| Crystal | Symmetry | System | experimental value | Functional | Remark | Result |
|---|---|---|---|---|---|---|
| Rh2MnIn | P4/mmm, no. 123 | parallel spins | - | WC | - | atomic volume 15.0 Å³/atom |
| Sc2Ni11AuIn2 | I4/mmm, no. 139 | - | - | PET-OMat-S (machine-learned potential) | without LO-TO splitting | highest optical phonon frequency at Γ 294 cm⁻¹ |
| LaScPtPdZn4 | Amm2, no. 38 | - | - | r2SCAN+rVV10 | - | atomic volume 18.1 Å³/atom |
| hafnium germanate | Cmmm, no. 65 | biaxial ε_∥ = -3.6%, (100) plane | unstrained HfGeO4 (I41/a): volume = 10.34 Å³/atom (diffraction) | DFT-PBEsol | - | atomic volume 10.5 Å³/atom |
| CdPbCl6 | R-3, no. 148 | - | - | GLLB-SC | doubtful | hole effective mass m_h* harmonically averaged over directions 2.162 m₀ |
| V4FeAl2O | P-3m1, no. 164 | - | - | DFT-r2SCAN | - | atomic volume 12.1 Å³/atom |
| Cs2TlAlCl6 | Fm-3m, no. 225 | - | - | DFT-r2SCAN | - | theoretical band gap E_g 4.32 eV |
| Ag2InGaO4 | P-31m, no. 162 | - | - | DFT-PBEsol | doubtful | hole effective mass m_h* harmonically averaged over directions 2.068 m₀ |
| ScBi3Sb2S9 | P3m1 | - | - | vdW-DF2 | - | formation energy per atom -0.69 eV atom⁻¹ |
| AsSeF | P63mc, no. 186 | - | - | BLYP | doubtful: it relaxed to a cell whose proportions differ from the given one's by over 8% | effective mass of electrons 0.21 m₀ |
| BaAuPdGe2 | I-4m2, no. 119 | - | - | TM | doubtful: the cell isn't fully relaxed | formation energy per atom -0.57 eV atom⁻¹ |
| B2 NiTi | Pm-3m, no. 221 | - | band gap = 0 eV (austenite, metallic, no gap) | DFT-HSE06 | - | theoretical band gap E_g 0.00 eV |
| RhNi3Al4 | P4/mmm, no. 123 | - | - | SevenNet-0 (machine-learned potential) | without LO-TO splitting | highest optical phonon frequency at Γ 365 cm⁻¹ |
| VNb2S3Se3 | P3m1 | on the lattice of TaNb2S3Se3 | - | rev-vdW-DF2 | - | total magnetic moment per atom 0.10 μB per atom |
| W3GaC2 | P63/mmc | - | - | RPA@r2SCAN | - | formation energy per atom 0.14 eV atom⁻¹ |
| CHBr3 | P63, no. 173 | under 3 GPa pressure | - | DFT (LDA) | doubtful | hole effective mass m_h* harmonically averaged over directions 0.781 m₀ |
| TaZr3SnO10 | R3m | - | - | SCAN | - | theoretical band gap E_g 0.00 eV |
| SrCu2O2 | I41/amd | - | - | rigid-ion Morse (force field) | doubtful: it relaxed to a cell whose proportions differ from the given one's by over 8% | atomic volume 13.7 Å³/atom |
| Sr2Mg2ZnCu3Si4 | Cm, no. 8 | - | - | vdW-DF3-opt1 | - | density of states N(E) averaged over approximately E_F ± 0.4 eV 0.388 states/eV per atom |
| Pb4HfZr3S12 | Pm, no. 6 | - | - | DFT-r2SCAN | - | theoretical direct gap E_g,dir 1.594 eV |
| Y4PtNi3 | I4/mmm, no. 139 | - | - | DFT-HSE06 | - | density of states N(E) averaged over approximately E_F ± 0.4 eV 0.523 states/eV per atom |
| Zn4InPbSi2As8 | Amm2, no. 38 | [010] axis strained uniaxially by +2% | - | DFT-PBEsol | - | density of states N(E) averaged over approximately E_F ± 0.4 eV 0.310 states/eV per atom; strain energy E_s 1.678 meV atom⁻¹; uniaxial stress (tension positive) 1.423 GPa |
| CaZrN2 | I41/amd, no. 141 | - | - | PET-MAD-S 1.6 (machine-learned potential) | - | formation energy per atom -1.71 eV atom⁻¹ |
| FeAl12 | Im-3, no. 204 | - | - | DFT-r2SCAN | - | cell length a 7.398 angstrom; density ρ 3.113 g/cm³; mean NN distance 2.642 angstrom |
| SrAuAs | P-6m2, no. 187 | under 2 GPa pressure | - | PET-MAD-S 1.6 (machine-learned potential) | - | atomic volume 23.9 Å³/atom |
| MnPt4Ni5 | P4/m, no. 83 | - | - | SevenNet-0 (machine-learned potential) | - | Voigt–Reuss–Hill shear modulus 64.03 GPa; E_Hill 173.2 GPa; C11 260.3 GPa; C12 144.4 GPa; C13 170.5 GPa; C33 277.2 GPa |
| indium selenide bromide | P63mc, no. 186 | - | - | rev-vdW-DF2 | - | theoretical band gap E_g 1.42 eV |
| Ag2Au6GeSb | C2, no. 5 | - | - | PET-OMAD-S (machine-learned potential) | - | lowest zone-centre optic mode frequency (negative when imaginary) 30.74 cm⁻¹ |
| MnFe | Pmma, no. 51 | - | - | DFT-PBEsol | - | cell length a 3.881 angstrom; cell parameter along the b axis 2.443 angstrom; c-axis lattice parameter 4.234 angstrom; density ρ 9.165 g/cm³; mean NN distance 2.396 angstrom |
| CaSn2S3 | P-3m1, no. 164 | under 4.5 GPa pressure | - | DFT-PBEsol | - | energy at which optical absorption first reaches 10 per micrometre 1.682 eV; reflectance R at λ = 589 nm 42.87 %; 589 nm refractive index 4.614; optical constant k at λ = 589 nm 0.888; 193 nm refractive index 1.072; optical constant k at λ = 193 nm 2.073 |
| AlSeCl | Pmmn, no. 59 | under 2 GPa pressure | - | PET-MAD-S 1.6+D3(BJ) (machine-learned potential) | - | atomic volume 20.3 Å³/atom |
| potassium peroxide | Cmce, no. 64 | [100] axis strained uniaxially by +0.75% | - | PET-MAD-S 1.6+D3(BJ) (machine-learned potential) | - | strain energy E_s 0.184 meV atom⁻¹; uniaxial stress (tension positive) 0.429 GPa |